Computed values

According to rigid-ion Morse (force field), LiScO2 in P-6m2 has a modulus of rigidity (Hill average) of 51.48 GPa, an isotropic Young's modulus in the Voigt–Reuss–Hill (VRH) scheme of 139.8 GPa, an isotropic Poisson ratio (VRH) of 0.357, an isotropic aggregate V_P of 8.756 km s⁻¹, a transverse sound velocity v_t of the polycrystalline aggregate of 4.123 km s⁻¹ and a Debye temperature derived from elastic moduli of 612.0 K.

At the LDA level, Mn6PtNiN2 in P4/mmm (under biaxial strain of +1.2% in the (001) plane) shows a calculated energy gap of 0.00 eV.

At the LDA level, CdI2-type FeI2 shows a magnetic moment per atom of 0.00 μ_B/atom.

As measured, Mn3GaC (Pm-3m) has a = 3.898 Å (cubic perovskite, X-ray diffraction). At the GGA-PBE level, antiperovskite Mn3GaC in Pm-3m shows a calculated density of 7.425 g/cm3, a mean nearest-neighbour distance of 2.061 angstrom, a lattice parameter a of 3.806 angstrom and an average C-site bond length (6 nearest neighbors) of 1.903 angstrom.

As measured, CsCl (CsCl type, Pm-3m) at ambient pressure has a band gap of 8.3 eV (mostly low-temperature values). At the GW (G0W0 from LDA) level, B1 CsCl (at 6 GPa) shows a calculated energy gap of 7.31 eV.

At the HSE06@PBE level, ZnAg6Cl8 in Fm-3m shows a calculated energy gap of 2.62 eV.

As measured, IrSi (Pnma) has a = 5.546 Å (powder, on the paper's own axes) and a density of 13.067 g/cm³ (MnP type, X-ray density). According to GGA-PBEsol, orthorhombic IrSi has a lattice parameter a of 5.539 angstrom, a unit-cell edge length b of 3.226 angstrom, a unit cell dimension c of 6.280 angstrom, a calculated density of 13.04 g/cm3, a mean nearest-neighbour distance of 2.412 angstrom and a minimum distance from Ir to any other atom of 2.412 angstrom.

At the GGA-PBEsol level, AgLaO2 in R-3m shows a softest optical mode frequency at q = 0 (negative if unstable) of 33.62 cm⁻¹.

According to GGA-PBE, HgCd4S4Se in I-4m2 has a hole effective mass (harmonic mean over directions) of 0.218 m0.

According to PET-MAD-S 1.6 (machine-learned potential), HfZrNb2N4 in Pmm2 has an incompressibility of 240 GPa.

At the PBE+U level, Y2Fe2O5 in Pbam shows a heat of formation of -2.69 eV atom⁻¹.

According to LDA, BN in P-6m2 (-1.5% biaxial strain in the (0001) plane) has a strain energy of 14.85 meV per atom and an average in-plane stress (σ_xx + σ_yy)/2 (tensile > 0) of -18.68 GPa.

In experiments on Pt (Fm-3m), the volume is 15.08 Å³/atom (diffraction). According to rSCAN, fcc Pt has a V/N of 15.3 A^3/atom.

According to HSE06, AuAlAsI in R3m has a calculated minimum vertical band gap of 1.749 eV.

According to r2SCAN+D3(BJ), Mo2SSe3 in Imm2 has a lattice parameter a of 3.268 angstrom, a unit-cell edge length b of 25.72 angstrom, a unit cell dimension c of 5.658 angstrom, a calculated density of 6.437 g/cm3, a mean nearest-neighbour distance of 2.483 angstrom and a d_min(S–first shell) of 2.403 angstrom.

According to GGA-PBEsol, BaSrBi in I4/mmm ((001) biaxial strain, ε_∥ = +2%, ε_⊥ = 0) has a mean nearest-neighbour distance of 3.451 angstrom, a d_min(Bi–first shell) of 3.357 angstrom and a longest Bi bond length in the first coordination shell of 3.737 angstrom.

According to GGA-PBEsol, ZrTiO4 in Pmma (-0.75% strain applied along the [010] axis) has a conduction-band effective mass of 0.71 m0.

At the GGA-PBE level, AgScF4 in R-3m (cell parameters taken from NaScF4) (remark: without LO-TO splitting) shows a highest phonon wavenumber at q = 0 (without LO–TO splitting) of 484 cm⁻¹.

At the GGA-PBEsol level, CaPbZr2S6 in Pmm2 (remark: doubtful) shows a conduction-band effective mass of 0.34 m0.

At the MACE-MPA-0 (machine-learned potential) level, Mg2HgIn2Si in Pm shows a softest optical mode frequency at q = 0 (negative if unstable) of 15.91 cm⁻¹.

At the rev-vdW-DF2 level, Pt5SSe6Te3 in P3m1 shows a V/N of 21.5 A^3/atom.

According to LDA, Mn3Ag2Zn5 in P4/mmm has a magnetic moment per atom of 0.81 μ_B/atom.

At the r²SCAN level, Ge2SeTe in Cm (-0.75% strain applied along the [010] axis) shows a lattice parameter a of 13.72 angstrom, a unit-cell edge length b of 4.029 angstrom, a unit cell dimension c of 11.98 angstrom, a calculated density of 5.614 g/cm3, a mean nearest-neighbour distance of 2.659 angstrom and a d_min(Te–first shell) of 2.771 angstrom.

At the MACE-MPA-0 (machine-learned potential) level, CsRbOs4O12 in I-4m2 (remark: doubtful) shows a C44 of 70.56 GPa, an isotropic Poisson ratio (VRH) of 0.285, an isotropic aggregate V_P of 5.206 km s⁻¹, a transverse sound velocity v_t of the polycrystalline aggregate of 2.856 km s⁻¹ and a Debye temperature derived from elastic moduli of 384.1 K.